* 2H-TaS₂, neutral S monovacancy, 24-atom host supercell, S-rich regime: PET-OMAD-S (machine-learned potential) (remark: doubtful: it includes the strain energy of another functional's geometry) formation energy E_f 3.03 eV
* Sn₂CuPd (Pnnm, orthorhombic): DFT (PBEsol) theoretical band gap 0.00 eV
* Ti₂ZrHfSi₈ (C222, orthorhombic), neutral Si monovacancy (next to 2 Hf, 9 Si and 3 Ti), supercell size: 36 atoms: AM05 electronic density of states near the Fermi level (within about 0.4 eV) 0.418 states/eV per atom
* (0 1 0)-oriented AlAuS₃ surface (Cc, monoclinic), 22.5 Å thick layer: HSE06@PBE (remark: doubtful: the step to a band edge, which was taken from another method's bands, may not hold here) CBM depth below vacuum 5.58 eV
* (112̄0)-oriented Sn₂GeSi surface (R3m, rhombohedral), H-passivated thin film, t = 8.6 Å: HSEsol CBM depth below vacuum 3.41 eV
* Zr₂CSn MAX phase: DFT (PBE) cell volume per atom 18.2 Å3/atom
* GaP (R3̄m, rhombohedral), neutral Ga-on-P antisite, +0.75% biaxial strain in the (0001) plane, 28-atom supercell: DFT (PBEsol) (remark: doubtful) total spin moment per cell 0.122 Bohr magnetons, highest spin moment of any atom 0.008 Bohr magnetons
* (112̄0)-oriented Si₂CGe surface (R3m, rhombohedral), 6.9 Å thick layer: DFT (PBE) mean nearest-neighbor separation 2.014 Å, slab thickness between the outermost nuclei 6.818 Å, shortest interatomic distance 1.844 Å
* (1 1 0)-oriented AlSb surface, 13.1 Å thick layer: HSE06@PBE CBM depth below vacuum 3.95 eV [measured: electron affinity = 3.6 eV ((110) face, photoelectric threshold minus the band gap)]
* Nb₂CN (P4/mmm, tetragonal): PET-OMAD-S (machine-learned potential) E_f -0.91 eV/atom
* Al₇YN₈ (Cmmm, orthorhombic): DFT (PBE) theoretical largest energy gap near the Fermi level 3.276 eV, theoretical HOMO-LUMO energy gap ΔE_HL 3.276 eV
* Ti₂WHfO₈ (Cmm2, orthorhombic), neutral Ti monovacancy (site 2 of 2), supercell size: 24 atoms: DFT (PBEsol) mean outward relaxation of the nearest neighbours around the defect 0.158 Å, maximum host-atom displacement 0.247 Å
* Li (P3̄m1, trigonal): DFT (PBEsol) electronic density of states near the Fermi level (within about 0.4 eV) 0.472 states/eV per atom
* Pt₃Ni₃ZrHf₅Ge₆ (Pmm2, orthorhombic): DFT (PBEsol) E_f -0.88 eV/atom
* (1 1 0)-oriented InAgTi₂ surface (P4mm, tetragonal), 4.6 Å thick layer: DFT-LDA mean nearest-neighbor separation 2.602 Å, slab thickness between the outermost nuclei 3.307 Å, shortest interatomic distance 2.472 Å
* ZrCaTe₃ (Pnma, orthorhombic): DFT (PBEsol) E_f -1.09 eV/atom
* AlScO₃ (R3, rhombohedral), Zr on the Sc site (site 2 of 2), site fraction 1/8: WC theoretical largest energy gap near the Fermi level 4.374 eV, theoretical HOMO-LUMO energy gap ΔE_HL 0.000 eV
* Ge₃N₄ (I4̄3d, cubic), neutral Ge monovacancy, 28-atom host supercell, N-rich regime: optB86b-vdW (remark: doubtful: it includes the strain energy of another functional's geometry) formation energy E_f 7.55 eV
* GeAsSe (Pnna, orthorhombic): r2SCAN+D3(BJ) cell volume per atom 25.5 Å3/atom [measured: volume = 24.94 Å³/atom (diffraction)]
* As₂S₃, neutral As monovacancy (site 3 of 4) in a sheet, supercell size: 20 atoms: DFT (PBEsol) theoretical largest energy gap near the Fermi level 1.058 eV, theoretical HOMO-LUMO energy gap ΔE_HL 0.000 eV
* Sc₃ThAs₄ (Pm3̄m, cubic): DFT (PBEsol) electronic density of states near the Fermi level (within about 0.4 eV) 0.303 states/eV per atom
* (0001)-oriented hcp Cu surface, 16.5 Å thick layer: WC (remark: doubtful: it includes the strain energy of another functional's geometry) surface energy γ 1.56 J m⁻² [measured: Cu (Fm-3m): mean surface energy = 1.65 J/m² (solid-vapour)]
* Sn4Mg3CdO8, sheet: r2SCAN meta-GGA (remark: doubtful: it includes the strain energy of another functional's geometry) enthalpy of mixing from the two-dimensional end members SnCdO₂ and SnMgO₂ of the same structure type 2.497 meV per atom
* (112̄0)-oriented Mo₂NbCN₂ surface (P3m1, trigonal), 5.8 Å thick layer: r2SCAN meta-GGA theoretical band gap 0.00 eV